- CoNi3 (P-6m2, No. 187): r2SCAN density of states N(E) averaged over approximately EF ± 0.2 eV 1.163 states/eV per atom, average Fermi velocity 2.988 10⁵ m/s, spin polarisation near the Fermi level -76.75 %, max. atomic spin moment ms 1.935 Bohr magnetons; vs expt.: CoNi3 (alloy, Fm-3m): ordered moment 1.9 μB (for Co, neutron diffuse scattering)
- TiFe2Al(110) surface (Fm-3m, No. 225), film thickness 8.1 Å: PBEsol density of states N(E) averaged over approximately EF ± 0.2 eV 0.974 states/eV per atom, spin polarisation near the Fermi level -46.80 %, max. atomic spin moment ms 1.598 Bohr magnetons
- La2Pd4InAl (P-3m1, No. 164): MS1 density of states N(E) averaged over approximately EF ± 0.2 eV 0.501 states/eV per atom
- Zr3Sn(111) surface (Pm-3m, No. 221), film thickness 10.2 Å: PBEsol density of states N(E) averaged over approximately EF ± 0.2 eV 1.125 states/eV per atom
- Ti4Ru5Ge (P4/mmm), (101) surface, 6.0 Å film: PBEsol density of states N(E) averaged over approximately EF ± 0.2 eV 0.565 states/eV per atom
- MnCo4Ge6(001) surface (I-42m, No. 121), film thickness 4.3 Å: HSE06 density of states N(E) averaged over approximately EF ± 0.2 eV 0.204 states/eV per atom, spin polarisation near the Fermi level 20.53 %, max. atomic spin moment ms 4.592 Bohr magnetons
- InAl2NAs2 (Cm, No. 8): r2SCAN+D3(BJ) density of states N(E) averaged over approximately EF ± 0.2 eV 0.038 states/eV per atom
- PdAu2 (R-3m): r2SCAN density of states N(E) averaged over approximately EF ± 0.2 eV 0.407 states/eV per atom
- Ta2NbW5 (I4/mmm): rev-vdW-DF2 density of states N(E) averaged over approximately EF ± 0.2 eV 0.442 states/eV per atom
- Heusler ScAu2Al(110) surface, film thickness 11.5 Å: MS-B86bl density of states N(E) averaged over approximately EF ± 0.2 eV 0.472 states/eV per atom
- Sr3Cu2Ge3(001) surface (Cmcm, No. 63), film thickness 7.9 Å: r2SCAN+rVV10 density of states N(E) averaged over approximately EF ± 0.2 eV 0.912 states/eV per atom
- Hf2Pt3Pd(110) surface (P4mm, No. 99), film thickness 9.7 Å: HSE06 (remark: doubtful) density of states N(E) averaged over approximately EF ± 0.2 eV 0.222 states/eV per atom
- RhPdZnGa, (110) film, about 8 Å thick: LDA (remark: doubtful) density of states N(E) averaged over approximately EF ± 0.2 eV 0.384 states/eV per atom
- ErPdAsP (P4/nmm): HSE06 density of states N(E) averaged over approximately EF ± 0.2 eV 0.576 states/eV per atom, spin polarisation near the Fermi level -13.90 %, max. atomic spin moment ms 3.028 Bohr magnetons
- TaNi3 (P63/mmc): TASK density of states N(E) averaged over approximately EF ± 0.2 eV 0.469 states/eV per atom
- MoPt2Si2Ge, (010) film, about 9 Å thick (on the ordered crystal's own axes), with V for the outermost Si: PBEsol density of states N(E) averaged over approximately EF ± 0.2 eV 0.726 states/eV per atom